Calculated properties

ScGaSb2 (P3m1) by DFT (PBEsol) -> density 4.671 g/cm³, mean distance to the nearest neighbour 2.701 Å, lattice constant a 4.396 Å, lattice constant c 7.608 Å, mean distance from the Sc site to its 4 nearest neighbours 2.817 Å
cubic BP, +1.5% [111] uniaxial strain by GW (G0W0 from PBE) -> theoretical band gap 1.92 eV [experiment: unstrained BP (F-43m): band gap 2.0 eV (298 K)]
Ga2AlP3 (P3m1), (0001) in-plane biaxial strain of -1% by HSE06@PBE -> theoretical smallest direct gap 2.975 eV
GeSi11 (Pmm2), +3% [010] uniaxial strain by DFT-LDA -> energy relative to the unstrained cell 8.510 meV/atom, uniaxial stress, positive in tension 4.487 GPa
HfCuGe (I4/mmm) by PET-MAD-S 1.6 (machine-learned potential) -> formation energy -0.56 eV per atom
ordered In0.75Al0.25N (Pm) by CHGNet 0.3.0 (machine-learned potential) -> volume 14.5 Å³ per atom
TaVO5 (Pm), at 3 GPa by r2SCAN meta-GGA -> theoretical band gap 1.05 eV
topaz-type Al2GeO4F2 by r2SCAN meta-GGA -> hole mass (harmonic mean over directions) 2.120 m_e
KAlSTe (Pmm2), at the lattice parameters of KScSTe by r2SCAN meta-GGA -> mean distance to the nearest neighbour 2.681 Å, mean distance from the Al site to its 4 nearest neighbours 2.561 Å
Ga2AlBN4 (P3m1), at 8 GPa by DFT (PBE) -> theoretical smallest direct gap 3.319 eV
MgMnO2 (C2/m) by DFT (PBEsol) (remark: doubtful) -> hole mass (harmonic mean over directions) 1.779 m_e
ordered CdSe0.5Te0.5 (P3m1) by PBE0 -> theoretical band gap 1.45 eV
In4NAs2Sb (Pmm2) by DFT (PBEsol) -> density of states within about 0.2 eV of the Fermi level 0.171 states/eV per atom
zinc-blende AlP by DFT (PBE) -> theoretical band gap 1.59 eV [experiment: band gap 2.42 eV (cubic)]
nickeline (NiAs), at 7.5 GPa by PET-OMat-S (machine-learned potential) -> lowest optical phonon at the zone centre (negative if imaginary) 143.8 cm⁻¹
PbSnS2 (R-3m) by MACE-MPA-0 (machine-learned potential) -> volume 26.2 Å³ per atom
ScAlAs2 (R-3m) by PET-OMAD-S (machine-learned potential) -> formation energy -0.75 eV per atom
IrBi2 (P21/c) by r2SCAN meta-GGA -> lattice constant a 6.945 Å, lattice constant b 6.848 Å, lattice constant c 7.033 Å, density 13.45 g/cm³, mean distance to the nearest neighbour 2.729 Å, β of the conventional cell 115.7 ° [experiment: a = 6.901, b = 6.788, c = 6.962 Å (powder, cell quoted from ICSD 424397, on the paper's own axes)]
InGaP2 (P3m1), -0.75% biaxial strain in the (10-10) plane by DFT (PBEsol) -> mean electron effective mass 0.07 electron masses [experiment: InGaP2 (alloy, F-43m): electron mass 0.092 m_e (film, optically detected cyclotron resonance)]
Y2ScInN4 (I-4m2) by PET-MAD-S 1.6+D3(BJ) (machine-learned potential) -> shear modulus (Hill average) 116.7 GPa, Young's modulus (Hill average) 287.5 GPa, elastic constant C11 330.1 GPa, elastic constant C12 88.75 GPa, elastic constant C13 108.8 GPa, elastic constant C33 334.5 GPa
Mn3NiSb3As5 (Pm) by AM05 (remark: not the ground state) -> density of states within about 0.4 eV of the Fermi level 0.611 states/eV per atom, spin polarisation near the Fermi level -38.16 %, largest spin moment on one atom 1.165 μB
In3GaSe3S (P3m1) by HSE06@PBE -> theoretical smallest direct gap 1.147 eV
Pb3C2Ge (Imm2) by r2SCAN+rVV10 -> density of states within about 0.2 eV of the Fermi level 0.156 states/eV per atom
CaYGaO4 (I4mm) by MACE-MPA-0 (machine-learned potential) -> formation energy -2.85 eV per atom